Computed values

Within r2SCANh, Zr3GeO8 [No. 121] is found to have a volume of 11 Å³/atom. Experimentally, it has a volume of 10.91 Å³/atom (diffraction).